DFT results

compound, symmetry, case, method, remark, result, lab value
KScO2, R-3m, -, mBJ, -, calculated Eg 5.3 eV, -
BN (boron nitride), "P6_3/mmc, hexagonal", -1% isotropic strain within the (0001) plane, vdW-DF-cx, -, calculated minimum direct band gap 3.539 eV, "BN (hexagonal (h-BN), P63/mmc): smallest direct gap = 6.45 eV (film, doped, 300 K, photocurrent excitation spectroscopy)"
ordered K0.5Na0.5Ta0.5Nb0.5O3, "Pmmm, orthorhombic", "(100) biaxial strain, ε∥ = -2.4%, ε⊥ = 0", MACE-MPA-0 (machine-learned potential), -, strain energy 22.79 meV atom⁻¹; mean biaxial stress (tension positive) -12.53 GPa, -
RuCo8Ni, "P3m1, trigonal", -, PET-OMat-S (machine-learned potential), -, softest optical mode frequency at q = 0 (negative if unstable) 46.20 cm-1, -
Pb2AlBiO6, "Fm-3m, cubic", 12 GPa, GLLB-SC, doubtful: the differences between the cells may be largely numerical noise or rounding, hole effective mass mh* harmonically averaged over directions 0.684 m0, -
MgTaOs2C4, "P4mm, tetragonal", -, PET-OMAD-S (machine-learned potential), -, average volume per atom 12 Å^3/atom, -
rock-salt BaTe, Fm-3m, -3% uniaxial strain along [111], DFT-PBEsol, -, static relative permittivity 13, -
ordered Ge0.5Si0.5O2, "P2/c, monoclinic", "(001) biaxial strain, ε∥ = +2%, ε⊥ = 0", PET-OMAD-S (machine-learned potential), -, strain energy 12.20 meV atom⁻¹; mean biaxial stress (tension positive) 10.97 GPa, -
Cd3ZnO4, Pm-3m, -, SevenNet-l3i5 (machine-learned potential), -, average volume per atom 13 Å^3/atom, -
ScInGaN3, "Imm2, orthorhombic", -1.2% isotropic strain within the (001) plane, PET-OMat-S (machine-learned potential), -, strain energy 2.104 meV atom⁻¹; mean biaxial stress (tension positive) -2.035 GPa, -
LaInGa2S6, "P4/mmm, tetragonal", -, DFT-PBE, doubtful: it includes the strain energy of another functional's geometry, E_form -0.6 eV/atom, -
Rb3Cl2Br, "P-6m2, hexagonal", -, PBE+D3(BJ), -, softest optical mode frequency at q = 0 (negative if unstable) 45.65 cm-1, -